| Crystal | Space group | Theory | Result | lab value |
|---|---|---|---|---|
| cubic RuLiZn2 | Fm-3m | HSE06 | DOS within ~0.2 eV of E_F 0.355 states/eV per atom; modulus of rigidity (Hill average) 41.65 GPa; Hill-averaged Young's modulus 111.5 GPa; C11 135.6 GPa; C12 104.2 GPa; C44 78.18 GPa | - |
| monoclinic potassium tellurite | Cc | MACE-MPA-0 (machine-learned potential) | volume per atom 21 Å3/atom | K2TeO3 (P-3): volume 20.11 Å³/atom (diffraction) |
| cubic BaCaY4O8 | F-43m | MACE-MPA-0 (machine-learned potential) | volume per atom 17 Å3/atom | - |
| tetragonal BiSeO | I4/mmm | r2SCAN | softest optical mode frequency at q = 0 (negative if unstable) 48.75 cm-1 | - |